Calculated properties

At the DFT-PBEsol level, CoAuIn4 in P4/mmm, tetragonal shows an incompressibility of 89 GPa.

According to DFT (r2SCAN), Mn2IrB2 in Cmmm has an enthalpy of formation of -0.41 eV per atom.

At the hybrid DFT (HSE06) level, YZnNiGe2 in I-4m2, tetragonal (remark: doubtful: it includes the strain energy of another functional's geometry) shows an enthalpy of formation of -0.62 eV per atom.

According to r²SCAN+SOC, LaAg3Zn in Cm, monoclinic has an enthalpy of formation of -0.22 eV per atom.

According to hybrid DFT (HSE06), Mg2Nb2S7 in C2/m, monoclinic has a cell volume per atom of 24.8 Å³ per atom.

According to DFT (r2SCAN), Ca2Pd4SiGeAs2 in Amm2, orthorhombic has an enthalpy of formation of -0.83 eV per atom.

According to rev-vdW-DF2, ZrSSe in P63mc, hexagonal has a theoretical VBM–CBM gap of 0.61 eV. In experiments on ZrSSe (P-3m1), the band gap is 1.46 eV (single crystal, n-type, approximate).

According to DFT (LDA), Ti3SiC in Pm-3m, cubic has an electronic DOS in a window of about ±0.2 eV centered on the Fermi energy of 1.004 states/eV per atom.

At the BLYP level, BeZn3S4 in I-42m, tetragonal (remark: doubtful: it includes the strain energy of another functional's geometry) shows an enthalpy of formation of -0.91 eV per atom.

According to DFT-PBEsol, YAlSi in Cmcm has an enthalpy of formation of -0.48 eV per atom.

At the PET-OMAD-S (machine-learned potential) level, Ba3SrSn8 in Pmn21 shows a VRH shear modulus G of 13.43 GPa, a VRH Young's modulus of 33.96 GPa, a Γ-point frequency of the computational cell's topmost phonon branch of 178.2 cm^-1, an enthalpy of mixing ΔH_mix from the Pnma end members BaSn2 and SrSn2 of -3.690 meV atom⁻¹, an isotropic Poisson ratio (VRH) of 0.264 and a longitudinal acoustic velocity (polycrystalline average) of 2.662 km s⁻¹.

According to r²SCAN+SOC, MgNiO2 in Pmmm, orthorhombic ([001] axis strained uniaxially by -4.5%) has a maximum local spin moment of 1.532 μB and a largest magnitude of the atomic orbital moment μL of 0.075 μB.

At the DFT (r2SCAN) level, Cd4MgZnSe5Te in Cm, monoclinic ((001)-plane biaxial strain: -3%, cell clamped out of plane) shows a theoretical VBM–CBM gap of 1.32 eV.

According to rev-vdW-DF2, Y2HfN3 in P-3m1, trigonal has a cell volume per atom of 13.3 Å³ per atom.

At the DFT (r2SCAN) level, TiAg2Sb in P4/mmm, tetragonal shows a cell volume per atom of 18.6 Å³ per atom.

According to WC, baddeleyite-type hafnium oxide (under 2 GPa pressure) has a theoretical VBM–CBM gap of 4.00 eV. Experiment gives HfO2 (monoclinic, P21/c) at ambient pressure a band gap of 5.7 eV.

According to PET-OMat-S (machine-learned potential), Ca4BiSe2I in I4/mmm (remark: without LO-TO splitting) has an ω_max(Γ) of 201 cm^-1.

At the DFT-PBEsol level, half-Heusler ZrIrSb shows a CBM effective mass of 0.40 mₑ.

At the DFT-PBEsol level, MoNi6Zn in P4/mmm, tetragonal (at the lattice parameters of MoPd6Zn) (remark: doubtful: the average over energy may be far from the value at the Fermi level itself, and can even change the other way) shows an electronic DOS in a window of about ±0.2 eV centered on the Fermi energy of 0.689 states/eV per atom.

According to PET-OMat-S (machine-learned potential), CaPdF6 in Fm-3m (+3% biaxial strain in the (111) plane) has a cell volume per atom of 18.6 Å³ per atom. In experiments on unstrained CaPdF6 (R-3), the volume is 14.18 Å³/atom (diffraction).

According to PET-MAD-S 1.6 (machine-learned potential), MgIn2ZnF6 in Fm-3m, cubic has a cell volume per atom of 13.8 Å³ per atom.

According to DFT-PBEsol, FeB-type manganese monoboride in Pnma, orthorhombic ((100) biaxial strain, ε = -1%) has an electronic DOS in a window of about ±0.2 eV centered on the Fermi energy of 0.652 states/eV per atom, a spin polarization around the Fermi energy of 32.80 %, a maximum local spin moment of 1.734 μB, an elastic strain energy of 2.958 meV atom⁻¹ and a mean in-plane stress σ∥ (positive = tensile) of -5.622 GPa.

According to DFT (r2SCAN), Ca6ZrSe8 in Fm-3m (remark: without LO-TO splitting) has an ω_max(Γ) of 263 cm^-1.

At the DFT (r2SCAN) level, Mg2OS in Pmmn, orthorhombic shows a theoretical VBM–CBM gap of 3.94 eV.